B1 BaSe; r2SCAN+rVV10; computed band gap 2.31 eV [measured: band gap = 3.58 eV]
rhombohedral Sm; HSE06+D3; volume 32.1 Å³ per atom [measured: volume = 33.12 Å³/atom (diffraction)]
α-WCl6; r2SCAN, corrected for spin-orbit coupling; computed least direct gap 1.95 eV
orthorhombic BaI2 (Pnma); LDA; energy of formation -1.85 eV per atom [measured: formation enthalpy = -605 kJ/mol, or -2.09 eV/atom (298 K)]
Bi2ZnB2O7 (Pba2); AM05; bulk modulus 94 GPa
BaZnP2O7 (P-1); PBE0; static permittivity 9.0
CdIn2S4 (Fd-3m), using r2SCAN+D4 cell and atomic positions; r2SCAN; electronic permittivity 6.35 [measured: electronic permittivity = 6.5]
alpha-ZrSi (Pnma); optB88-vdW; volume 17.8 Å³ per atom [measured: volume = 17.41 Å³/atom (diffraction)]
Li2GeO3 (Cmc21); LDA; highest phonon at Γ with LO-TO splitting 899 cm⁻¹
tetragonal ZnF2; revPBE+D3; computed least direct gap 3.65 eV [measured: band gap = 7.0 eV]
CeCo3B2 (P6/mmm); AM05; volume 10.6 Å³ per atom [measured: volume = 11.23 Å³/atom (diffraction)]
L12 TaRh3; LAK; volume 15.0 Å³ per atom [measured: volume = 14.38 Å³/atom (diffraction)]
scheelite CaWO4; r2SCAN+D4; highest phonon at Γ with LO-TO splitting 926 cm⁻¹
GdPt2 (Fd-3m); AM05; net moment 2.34 μB per atom [measured: net moment = 2.33 μB/atom (roughly, by magnetic measurements)]
InPS4 (I-4); r2SCAN+D4; lattice constant a 5.670 Å; lattice constant c 9.039 Å [measured: a = 5.6 Å (tetragonal)]
2H-WSe2 (P63/mmc); HSE06+D3; computed band gap 1.21 eV [measured: band gap = 1.3 eV (2H, time-resolved ARPES)]
HoB2 (P6/mmm); PBEsol; energy of formation -0.65 eV per atom
NdB6 (Pm-3m); HSE06; volume 10.0 Å³ per atom [measured: volume = 10.05 Å³/atom (diffraction)]
monoclinic GeP (C2/m); AM05 (remark: it relaxed far from the starting structure); lattice constant a 21.821 Å; lattice constant b 3.609 Å; lattice constant c 11.629 Å; cell angle β 124.02 degrees [measured: a = 15.14, b = 3.638, c = 9.19 Å (on the paper's own axes)]
hP12-WB2 (P63/mmc); MS2; lattice constant a 2.982 Å; lattice constant c 14.093 Å [measured: a = 2.983, c = 13.879 Å (X-ray diffraction)]
beta-K3AlF6 (I4/m); vdW-DF-cx; volume 15.4 Å³ per atom
YAH (YAlO3); BEEF-vdW; lattice constant a 3.483 Å; lattice constant c 11.515 Å [measured: a = 3.678, c = 10.52 Å (hexagonal)]
perovskite SmCrO3; HSEsol (remark: in its own antiferromagnetic order; 4f moments left out); net moment 0.00 μB per atom
anosovite-type Ta3N5; PBE (remark: the highest of several in any direction); LO phonon at Γ 917 cm⁻¹
YSi2 (P6/mmm); revPBE+D3; lattice constant a 4.031 Å; lattice constant c 3.849 Å [measured: a = 3.85, c = 4.14 Å (diffraction)]
cubic Laves phase ScAl2; LAK; volume 18.1 Å³ per atom
K2Mo3O10 (C2/c); r2SCAN+D3 (remark: of the electrons alone, at long wavelengths); refractive index 1.80; birefringence 0.0874
BiVO2(SeO3)2 (P21/c), based on the r2SCAN crystal structure; PBE0; computed band gap 4.20 eV
layered perovskite Sr2RuO4 (I4/mmm); LDA; isotropic shear modulus 73.9 GPa; isotropic Young's modulus 193 GPa; isotropic Poisson's ratio 0.308; elastic constant C11 291 GPa; elastic constant C12 160 GPa; elastic constant C13 82.2 GPa [measured: shear modulus = 66.79 GPa (single crystal, 295 K), C11 = 235 GPa (single crystal, 4 K, pulse-echo ultrasound), C12 = 128 GPa (single crystal, 4 K, pulse-echo ultrasound), C13 = 85 GPa (tetragonal layered perovskite, single crystal, 4 K, resonant ultrasound spectroscopy)]
K2EuGeSe5 (P21/c); PBEsol; lattice constant a 11.733 Å; lattice constant b 9.854 Å; lattice constant c 8.711 Å; cell angle β 89.85 degrees
BaCrO4 (Pnma); rev-vdW-DF2; volume 15.3 Å³ per atom [measured: volume = 15.38 Å³/atom (diffraction)]
skutterudite EuOs4Sb12; PBE; net moment 0.36 μB per atom [measured: saturation moment per atom = 0.353 μB (filled skutterudite, single crystal, printed per Eu)]